Computed values

tetragonal LaCuOSe (lanthanum copper oxyselenide) (P4/nmm), (103) surface plane
functional: DFT-r2SCAN
E$_{surf}$: 0.74 J/m²

monoclinic YB$_{3}$O$_{6}$ (yttrium metaborate) (C2/c)
functional: r2SCAN+rVV10
volume per atom: 9.5 Å^3/atom

hexagonal Pt$_{6}$InGa$_{5}$ (P$\bar{6}$2m)
functional: DFT-r2SCAN
G: 41 GPa
Young's modulus: 113 GPa

A15 Mo3Sn (Pm-3n), (310) surface
functional: DFT-PBEsol
work function φ: 4.35 eV

hexagonal HfTiN$_{2}$ (P6$_{3}$/mmc), (10$\bar{1}$2) surface plane
functional: DFT-r2SCAN
work function φ: 3.86 eV

monoclinic Si$_{7}$B$_{5}$C$_{7}$ (Cm)
functional: DFT-HSE06
calculated bandgap energy: 3.04 eV

LaPt3Au2 (R3m)
functional: DFT (LDA)
bulk elastic modulus: 189 GPa

alpha-Al2O3 (R-3c)
functional: r2SCAN, averaged at 300 K, over all directions
avg. m$_{h}$*: 3.43 mₑ

orthorhombic GaVO$_{4}$ (gallium vanadate) (Immm)
functional: DFT-r2SCAN
density: 4.55 g/cm3
energy of cohesion: 5.42 eV per atom

orthorhombic Y$_{2}$S$_{3}$ (yttrium(III) sulfide) (Pnma)
functional: DFT-HSE06
calculated bandgap energy: 1.55 eV
experiment: Y2S3 (monoclinic, P21/m): band gap = 2.58 eV

Ac4TeSeS4 (P2/m), start: r²SCAN
functional: GW (G0W0@r2SCAN)
calculated bandgap energy: 3.61 eV

hexagonal Pt$_{4}$Sn$_{3}$Ge (P6$_{3}$/mmc), (10$\bar{1}$0) surface plane, slab: large
functional: BEEF-vdW, on RPBE's structures
BEEF-vdW hydrogen adsorption energy E$_{ads}$: -0.07 eV
BEEF-vdW-computed energy of adsorption for CO: -0.72 eV
BEEF-vdW adsorption energy difference E$_{ads}$(H) − E$_{ads}$(CO): 0.65 eV

monoclinic HgMoO$_{4}$ (mercury(II) molybdate) (C2/c)
functional: DFT-HSE06
calculated bandgap energy: 3.57 eV

cubic perovskite rubidium magnesium chloride
functional: r2SCAN+rVV10
volume per atom: 24.5 Å^3/atom
experiment: RbMgCl3 (P63/mmc): volume = 25.54 Å³/atom (diffraction)

trigonal Dy$_{3}$CdO$_{2}$(BH$_{4}$)$_{2}$Br$_{4}$F (P3)
functional: DFT-r2SCAN
volume per atom: 15.1 Å^3/atom

Ra2InSb2F (P212121)
functional: r2SCAN+rVV10
calculated lowest direct bandgap: 1.35 eV

monoclinic In$_{6}$S$_{7}$ (hexaindium heptasulfide) (P2$_{1}$/m), (001) surface plane
functional: DFT-r2SCAN
E$_{surf}$: 0.24 J/m²

BaLaCu4 (P6/mmm), (20-23) surface
functional: DFT-r2SCAN
E$_{surf}$: 0.86 J/m²

rhombohedral MgB$_{2}$C$_{2}$ (R$\bar{3}$c)
functional: DFT-r2SCAN
formation energy from the elements: -0.18 eV per atom

cubic Sc$_{3}$Ru$_{2}$ZnN (Fd$\bar{3}$m)
functional: DFT-r2SCAN
volume per atom: 15.2 Å^3/atom

orthorhombic Zr$_{36}$IrAl$_{17}$C$_{18}$ (Amm2)
functional: DFT-r2SCAN
net spin moment: 0.00 μB/atom

orthorhombic W$_{3}$MoC$_{4}$ (Fmm2)
functional: DFT-r2SCAN
net spin moment: 0.00 μB/atom

orthorhombic SrNb$_{2}$Se$_{4}$ (Pmmn)
functional: DFT-r2SCAN
formation energy from the elements: -1.40 eV per atom

orthorhombic LaTeBr (Pnma)
functional: DFT-HSE06
calculated lowest direct bandgap: 3.06 eV